Simulation summary

1T-tin(IV) sulfide, isolated sheet, 3 layers by PBE0@PBE -> conduction band minimum below the vacuum level 4.82 eV; vs measured: SnS2 (P-3m1): electron affinity 4.16 eV (single crystal, 300 K, slight surface contamination, possible band bending, XPS and IPES)
Nb2TaK3O9 (P4mm, tetragonal), neutral vacant O site (site 3 of 6), 30-atom cell by PBEsol -> average outward movement of the atoms coordinating the defect site 0.079 angstrom, maximum host-atom displacement 0.148 angstrom
ζ′-GaAg2, Sn dopant on a Ga site (site 1 of 2), 1 in 9 by r²SCAN -> density of states within about 0.4 eV of the Fermi energy 0.309 states/eV per atom
PtSeTe (P3m1, trigonal), P dopant on a Se site, 1 in 9 by rev-vdW-DF2 (remark: doubtful: the average over energy may be far from the value at the Fermi level itself, and can even change the other way) -> density of states within about 0.4 eV of the Fermi energy 0.300 states/eV per atom
ordered As2S1.5Se1.5 (Cm, monoclinic) by PBEsol+D3(BJ) -> hole conductivity effective mass (directional harmonic mean) 0.345 m0
β-Ga2O3 (C2/m), (100) surface, 18.2 Å film by PBE+D3 -> conduction band minimum below the vacuum level 5.05 eV; vs measured: electron affinity 4 eV (single crystal, (100) face, photoemission spectroscopy)
FeNiB2 (Pmn21), (100) surface, 6.1 Å film by PBE (remark: doubtful) -> work function 5.07 eV
IrMn3, film with its surfaces parallel to the (0001) planes, about 8 Å thick, with Mg for the outermost Mn by PBEsol -> work function 4.22 eV